Calculated properties

formula & symmetry & system & theory & remark & formation energy [eV/atom] & lab value \\
\hline
beta-indium monoselenide & - & - & DFT-PBE & doubtful: it includes the strain energy of another functional's geometry & -0.51 & InSe (phase not stated): formation enthalpy = -0.607 eV/atom (298 K) \\
Na$_{14}$Ni$_2$O$_9$ & P$\bar{3}$ & - & PBE+U & - & -1.42 & - \\
Hg3Zn & Fm-3m & - & DFT (r2SCAN) & doubtful: it includes the strain energy of another functional's geometry & 0.18 & - \\
Ba2ZrNbO6 & P4/mmm & started as P4mm & MACE-MPA-0 (machine-learned potential) & - & -3.13 & - \\
LaYAl$_2$O$_6$ & P4/mmm & - & DFT (r2SCAN) & - & -3.63 & - \\
VRuSi & P31m & - & PET-OMat-S (machine-learned potential) & doubtful & -0.49 & - \\
Ag5NiSn2 & Pmm2 & - & vdW-DF & - & 0.10 & - \\
Hf2CTe2 & I4/mmm & - & PBE+D3(BJ) & - & -0.49 & - \\
Ta$_2$NbN$_3$ & R32 & - & rev-vdW-DF2 & - & -1.32 & - \\
wurtzite indium(III) arsenide & P6$_3$mc & - & r²SCAN+rVV10 & - & -0.35 & InAs (F-43m): formation enthalpy = -58.6 kJ/mol (298 K) \\
InBAsP & R3m & - & DFT (r2SCAN) & - & 0.21 & - \\
palladium diselenide & P6$_3$/mmc & - & PET-OMat-S (machine-learned potential) & doubtful: it includes the strain energy of another functional's geometry & -0.02 & - \\
Cu3Au-type Pt$_3$Sn & - & - & DFT-PBE & doubtful: it includes the strain energy of another functional's geometry & -0.27 & formation enthalpy = -200.8 kJ/mol (298 K, direct calorimetry) \\
TaWMoNi & F$\bar{4}$3m & - & DFT-PBE & - & 0.07 & - \\
MgCdZnO$_3$ & P3m1 & - & DFT (r2SCAN) & - & -1.85 & - \\
Sc6GaC2Bi & P4/mmm & - & PET-MAD-S 1.6 (machine-learned potential) & - & -0.85 & - \\